Simulation summary

Q: What does HSE03 give for BaSc2ZrO6 [P4/mmm] (on the lattice of BaAl2ZrO6)?
A: The calculated smallest direct gap is 2.366 eV.

Task: estimate the HSE06@PBE result for monoclinic ordered In0.125Ga0.125Al0.75N [No. 6].
Answer: calculated smallest direct gap 3.771 eV

In experiments on ZnO (P63mc), the band gap is 3.2 eV (300 K).
Q: What does GW (G0W0 from PBEsol) give for rock-salt ZnO?
A: The calculated smallest direct gap is 3.096 eV.

Task: estimate the HSEsol result for tetragonal B2NAs [No. 115] (-1.5% uniaxial strain along [001], other dimensions held).
Answer: calculated smallest direct gap 0.610 eV

Task: estimate the revTPSS result for an atomically thin sheet of As (+1% uniaxial strain in its plane, at right angles to a shortest lattice vector).
Answer: calculated smallest direct gap 0.849 eV

Q: What does HSEsol give for tetragonal Y2AsPO8 [No. 122]?
A: The calculated smallest direct gap is 6.091 eV.

In experiments on unstrained AlN (wurtzite, P63mc), the band gap is 6.2 eV (300 K, direct).
Task: estimate the GW (G0W0 from PBE) result for AlN (+2.4% uniaxial strain along [11-20]).
Answer: calculated smallest direct gap 5.295 eV

Q: What does DFT (LDA) give for orthorhombic ordered Ga0.2Al0.8As [No. 44]?
A: The calculated smallest direct gap is 1.358 eV.

Q: What does PBE+rVV10L give for zinc-blende SiGe [F-43m]?
A: The calculated smallest direct gap is 1.364 eV.

Q: What does PW91 give for tetragonal HfSnSi2O8 [No. 119]?
A: The calculated smallest direct gap is 2.945 eV.

Q: What does DFT (LDA) give for trigonal CdB2I8 [No. 164]?
A: The calculated smallest direct gap is 0.564 eV.

Q: What does revTPSS give for a sheet of HfTiS4 (+3% biaxial strain in its plane)?
A: The calculated smallest direct gap is 0.768 eV.

Q: What does DFT-PBEsol give for cubic TiGe [No. 216] (remark: doubtful: the gap is so narrow that the bands may be crossed or inverted)?
A: The calculated smallest direct gap is 0.133 eV.

Task: estimate the DFT-PBEsol result for trigonal ZrSi5C6 [No. 156].
Answer: calculated smallest direct gap 0.988 eV

When InSe (P63/mmc) is measured, the band gap is 1.34 eV (as the energy of the lowest free exciton, at 17 K, by optical absorption, on a single crystal).
Q: What does HSE06@PBE give for β-InSe [P63/mmc] (+1% biaxial strain in the (0001) plane)?
A: The calculated smallest direct gap is 0.795 eV.

Q: What does DFT-PBEsol give for monoclinic ScInGaBN4 [No. 10]?
A: The calculated smallest direct gap is 1.657 eV.

Task: estimate the revPBE result for tetragonal ordered Ba0.5Ca0.5SnO3 [No. 123].
Answer: calculated smallest direct gap 2.528 eV

Experiment gives unstrained ZnS (β, F-43m) a band gap of 3.6 eV (0 K).
Task: estimate the HSE06@PBE result for zinc-blende ZnS [No. 216] (-0.5% uniaxial strain along [110]).
Answer: calculated smallest direct gap 3.143 eV

In the lab, CsTe2O6 (R-3m) shows a band gap of 1.36 eV (powder, diffuse reflectance).
Task: estimate the DFT-PBE result for rhombohedral CsTe2O6 [No. 166] (remark: doubtful).
Answer: calculated smallest direct gap 0.389 eV

Task: estimate the HSE06@PBE result for CsHClF [Ima2] (-1% biaxial strain in the (010) plane).
Answer: calculated smallest direct gap 6.663 eV

Q: What does HSE06@PBE give for monoclinic Na5LiF6 [No. 12]?
A: The calculated smallest direct gap is 8.486 eV.

Task: estimate the PBE0 result for orthorhombic ordered Si0.5Ge0.25Sn0.25 [No. 25] (+1% uniaxial strain along [001]) (remark: doubtful: the step to a band edge, which was taken from another method's bands, may not hold here).
Answer: calculated smallest direct gap 1.583 eV

Q: What does HSE06@PBE give for tetragonal Al5YN6 [No. 123]?
A: The calculated smallest direct gap is 1.842 eV.

As measured, unstrained SnS1.25Se0.75 (alloy, P-3m1) has an optical gap of 1.71 eV (300 K, piezoreflectance).
Task: estimate the DFT-PBEsol result for monoclinic ordered SnS1.25Se0.75 [No. 8] (-1.2% uniaxial strain along [010]).
Answer: calculated smallest direct gap 0.479 eV